Calculated properties

compound, space group, case, functional, result, observed
trigonal BaZnO₂, P3₁21, -, r²SCAN, shear elastic modulus 36.4 GPa; Young's modulus of elasticity 96.5 GPa, -
cubic YbTe, Fm3̄m, -, r²SCAN+rVV10, mean atomic volume 30 Å^3/atom, volume 32.31 Å³/atom (diffraction)
rhombohedral ThCoH₆, R3̄m, -, r²SCAN, theoretical density 7.89 g/cc; decomposition energy ΔE_d (compound minus competing phases) -51 meV per atom; crystal binding energy relative to isolated atoms 3.49 eV/atom; N(E_F) 0.10 per eV per atom, -
VCr2C2, Cmcm, -, r²SCAN, "signed spin polarisation of the current (majority +, minority −) 0.0 %; ω_p,min over all directions 1.84 eV; largest principal plasma frequency 3.30 eV; resistivity–MFP product 17.1 10⁻¹⁶ Ω m²; product of bulk resistivity and mean free path along the most favourable axis 11.0 10⁻¹⁶ Ω m²; worst-axis ρλ product 29.9 10⁻¹⁶ Ω m²", -
hexagonal LiPtH, P6̄m2, -, r²SCAN, mean atomic volume 10 Å^3/atom, -
tetragonal HfGeTe, P4/nmm, -, r²SCAN+rVV10, magnetic moment 0.0 Bohr magnetons per atom, -
rhombohedral LaTh₂Ni₂, R3̄m, -, r²SCAN, mean atomic volume 27 Å^3/atom, -
orthorhombic K₂Se₃, Cmc2₁, -, r²SCAN, mean atomic volume 31 Å^3/atom, volume 30.89 Å³/atom (diffraction)
orthorhombic InTiO(PO₄), Pna2₁, -, r²SCAN+rVV10, magnetic moment 0.0 Bohr magnetons per atom, -
PbNbTe2, P-6m2, -, r²SCAN+rVV10, formation energy per atom -0.4 eV/atom, -
K7AuC58, P2/m, "wavelength: 633, thickness: 10", "r²SCAN, from the optical spectrum", intraband plasma energy ħω_p 2.82 eV, -
gamma-SrRh₂As₂, -, -, anisotropic Eliashberg theory in PBEsol, critical temperature within the anisotropic Migdal–Eliashberg formalism 2.5 K, -
tetragonal SrTiN₂, P4/nmm, -, r²SCAN, formation energy per atom -1.6 eV/atom, -
tetragonal CdGeN₂, I4̄2d, -, r²SCAN, calculated lowest direct bandgap 1.23 eV, -
trigonal PbMg₂F₆, P3̄1m, -, r²SCAN, optical permittivity ε_opt 2.34, -
tetragonal ZnAu₂Cl₄, I4̄, -, TASK, calculated energy difference ΔE_g between the smallest direct and fundamental band gaps in TASK 0.00 eV, -